Calculated properties

| compound | symmetry | system | method | remark | result | expt. |
|---|---|---|---|---|---|---|
| Fe3Ni2 | C2/m, No. 12 | - | r²SCAN | - | electronic DOS in a window of about ±0.2 eV centered on the Fermi energy 0.821 states/eV per atom; spin polarization P close to the Fermi level -66.78 %; Voigt–Reuss–Hill shear modulus 59.00 GPa; E_Hill 160.2 GPa; maximum atom-resolved spin moment 2.900 μB; ν_VRH 0.358 | Fe0.60Ni0.40 (alloy, Fm-3m): shear modulus = 72 GPa (paramagnetic-state modulus); Fe0.6Ni0.4 (alloy, Fm-3m): ordered moment = 2.44 μB (polycrystal, for Fe, 298 K, disordered, neutron scattering) |
| PbSc2SnO6 | R3, No. 146 | - | r2SCAN+rVV10 | - | calculated band gap 2.76 eV | - |
| Ru2CuAl3 | Cmmm | at 7.5 GPa | HSE06 | - | calculated band gap 0.00 eV | - |
| PdO2F | C2221, No. 20 | - | r²SCAN | - | enthalpy of formation -0.57 eV per atom | - |
| TiSnPtTe6 | P3m1, No. 156 | - | mBEEF | - | electronic DOS in a window of about ±0.2 eV centered on the Fermi energy 0.405 states/eV per atom | - |
| NbNi5 | P-62m, No. 189 | - | PET-OMat-S (machine-learned potential) | - | lowest q = 0 optical phonon frequency ν_opt (minus sign if imaginary) 146.3 cm-1 | - |
| TiZrGe | Ima2 | - | r2SCAN+D3(BJ) | - | mean atomic volume 17.9 A^3/atom | - |
| In3Ga5N8 | P3m1, No. 156 | - | PET-OMat-S (machine-learned potential) | - | Voigt–Reuss–Hill shear modulus 78.52 GPa; E_Hill 199.2 GPa; elastic stiffness coefficient c11 252.0 GPa; elastic stiffness coefficient c12 90.11 GPa; elastic stiffness coefficient c13 76.96 GPa; elastic stiffness coefficient c33 299.3 GPa | - |
| TaNb5As2P4 | Imm2, No. 44 | - | r²SCAN | - | mean atomic volume 16.5 A^3/atom | - |
| Ba2Sr2Ti2Se5S3 | P1, No. 1 | - | r²SCAN | - | enthalpy of formation -2.00 eV per atom | - |
| TaVCr4Ga2 | I4/mmm | - | PBEsol | doubtful | bulk modulus 178 GPa | - |
| NbNi3 | Fmmm, No. 69 | - | r2SCAN+rVV10 | - | electronic DOS in a window of about ±0.4 eV centered on the Fermi energy 0.482 states/eV per atom | - |
| SrPbTeO6 | P312, No. 149 | shear strain of +3% between the [0001] and [11-20] directions | MACE-MPA-0+D3(BJ) (machine-learned potential) | - | elastic strain energy 1.412 meV atom⁻¹; shear stress 0.944 GPa | - |
| Na3AuI2 | I4/mmm, No. 139 | - | PBEsol | - | bulk modulus 18 GPa | - |
| MoCu2 | Fd-3m, No. 227 | in the unit cell of MoNi2 | r²SCAN | - | resistivity ρ at 300 K 20.1 micro-ohm cm | - |
| MgLi2SnSSe3 | Cm | - | PBEsol | without LO-TO splitting | highest phonon wavenumber at q = 0 (without LO–TO splitting) 376 cm-1 | - |
| Ga2BiPO8 | Cmmm, No. 65 | - | SevenNet-0 (machine-learned potential) | - | lowest q = 0 optical phonon frequency ν_opt (minus sign if imaginary) -190.7 cm-1 | - |
| CaSnTe2 | R-3m | - | PBEsol | doubtful | low-frequency dielectric constant 32.4 | - |
| zinc-blende MgSe | F-43m | at 1.5 GPa | PBEsol | without LO-TO splitting | highest phonon wavenumber at q = 0 (without LO–TO splitting) 283 cm-1 | - |
| Si4CGe3 | P3m1, No. 156 | - | PBEsol | - | electronic DOS in a window of about ±0.2 eV centered on the Fermi energy 0.145 states/eV per atom | - |
| CuAl2AsSe2 | I-4m2, No. 119 | - | LDA+U | without LO-TO splitting | highest phonon wavenumber at q = 0 (without LO–TO splitting) 405 cm-1 | - |
| BaMgC2O6 | R-3 | - | MACE-MPA-0+D3(BJ) (machine-learned potential) | - | mean atomic volume 12.5 A^3/atom | BaMgC2O6 (R32): volume = 12.19 Å³/atom (diffraction) |
| RbAgSb2S4 | C2, No. 5 | in the unit cell of RbKSb2S4 | SG4 | doubtful: a control may not isolate what it is meant to, or may not be quite as described | lowest q = 0 optical phonon frequency ν_opt (minus sign if imaginary) -66.84 cm-1 | - |
| Ni6AgSb | P-6m2 | - | r²SCAN | - | lowest q = 0 optical phonon frequency ν_opt (minus sign if imaginary) 88.90 cm-1 | - |
| Y3Au2Ga | P4/mmm, No. 123 | -0.75% [100] uniaxial strain | r2SCAN+SOC | - | mean atomic volume 22.8 A^3/atom | - |
| MgPb3Sn2Te6 | P3m1, No. 156 | - | r²SCAN | - | calculated minimum direct band gap 0.686 eV | - |
| Ca2RuNiGe2 | P-4m2, No. 115 | - | r²SCAN | - | electronic DOS in a window of about ±0.2 eV centered on the Fermi energy 0.578 states/eV per atom; unscreened plasma energy averaged over polarisation directions 3.350 eV; Drude plasma frequency for light polarized in the basal plane 3.405 eV; bare c-axis plasma frequency ωp,c 3.237 eV; bulk resistivity × MFP, directional mean 17.93 10⁻¹⁶ Ω m²; in-plane ρλ product 16.98 10⁻¹⁶ Ω m² | - |
| Sc2InAl2N5 | R-3m, No. 166 | - | r²SCAN | - | unit-cell parameter a 3.085 Å; c 37.90 Å; density 5.243 g/cm^3; mean nearest-neighbor separation 2.154 Å; min. In–1NN distance 2.292 Å; first-shell In bond distance (max.) 2.292 Å | - |
| Zn3SnSe4 | I-42m | - | r²SCAN | - | average electron effective mass 0.35 mₑ | - |
| Ba3Be3AsP2H3 | R3 | - | LDA | - | calculated band gap 1.26 eV | - |
| SiSn | P-6m2, No. 187 | (0001)-plane biaxial strain: -0.8% | PBEsol | - | mean atomic volume 26.5 A^3/atom | - |
| Gd5ScTeO12 | P1, No. 1 | - | PBEsol | - | enthalpy of formation -3.12 eV per atom | - |